## Mg3CTe (space group No. 221)
r2SCAN+rVV10 results
volume: 17.8 Å³/atom

## LaNd2TaO7 (space group No. 63)
HSE results
volume: 14.5 Å³/atom

## AgCr2F7 (space group No. 2)
r²SCAN results
volume: 14.1 Å³/atom

## V2O5 (divanadium pentoxide) (space group No. 99)
HSE results
volume: 14.1 Å³/atom
experimental value: V2O5 (Pmmn): volume 12.65 Å³/atom (diffraction)

## HgIn4Se3 (space group Pmn21)
r2SCAN+rVV10 results
volume: 32.2 Å³/atom

## Er2SiO5 (erbium oxyorthosilicate) (space group No. 14)
r²SCAN results
volume: 12.1 Å³/atom
experimental value: volume 12.28 Å³/atom (diffraction)

## Co2NiCuAl6 (space group No. 156)
r²SCAN results
volume: 13.7 Å³/atom

## Li2In (space group No. 191)
r²SCAN results
volume: 18.4 Å³/atom

## BaIrSn2Ge (space group No. 107)
r²SCAN results
volume: 24.9 Å³/atom

## Ni7Cu6AlGe2 (space group No. 47)
r²SCAN results
volume: 11.3 Å³/atom

## La5RuS4 (space group No. 87)
r²SCAN results
volume: 26.1 Å³/atom

## CuInHfSe3 (space group No. 63)
r2SCAN+rVV10 results
volume: 22.6 Å³/atom

## Ta13Sn2C12 (space group No. 164)
r²SCAN results
volume: 12.7 Å³/atom

## KInTe2 (space group No. 122)
r2SCAN+rVV10 results
volume: 38.9 Å³/atom
experimental value: KInTe2 (I4/mcm): volume 33.78 Å³/atom (296 K, diffraction)

## BaPbCo2Fe2F12 (space group No. 9)
HSE results
volume: 15.3 Å³/atom

## Au4GeAs7 (space group No. 1)
r²SCAN results
volume: 22.4 Å³/atom

## Bi4Ti9O18 (space group P-1)
r²SCAN results
volume: 15.5 Å³/atom

## SrMgRuSi2 (space group No. 129)
GGA-PBEsol results
volume: 19.3 Å³/atom

## MnO (manganous oxide) (space group No. 136)
r²SCAN results
volume: 13.5 Å³/atom
experimental value: MnO (Fm-3m): volume 11.02 Å³/atom (diffraction)

## CsSc18As12Te9 (space group P-62m)
r²SCAN results
volume: 26.3 Å³/atom

## LaBi12Sc11O36 (space group No. 1)
r²SCAN results
volume: 13.9 Å³/atom

## TaSiS (space group P4/nmm)
r²SCAN results
volume: 17.4 Å³/atom

## Cr5Si (space group No. 65)
GGA-PBEsol results
volume: 11.2 Å³/atom

## BaLa2ZnSe5 (space group No. 140)
r2SCAN+rVV10 results
volume: 27.0 Å³/atom

## CoNb11As4Te12 (space group No. 6)
r²SCAN results
volume: 24.4 Å³/atom

## Mg3Al2Si3N8 (space group No. 4)
r2SCAN+rVV10 results
volume: 10.5 Å³/atom

## Sn(BF4)2 (tin(II) fluoroborate) (space group No. 12)
r2SCAN+rVV10 results
volume: 11.6 Å³/atom

## Tl9GaTi3O12 (space group No. 6)
r²SCAN results
volume: 19.4 Å³/atom

## Zr5Sb3N (space group No. 193)
r²SCAN results
volume: 19.7 Å³/atom

## 1T-zirconium disulphide (space group No. 164)
r²SCAN results
volume: 24.0 Å³/atom

## In4B9N13 (space group No. 187)
r²SCAN results
volume: 11.7 Å³/atom

## zinc-blende BeSe (space group F-43m)
r2SCAN+rVV10 results
volume: 17.1 Å³/atom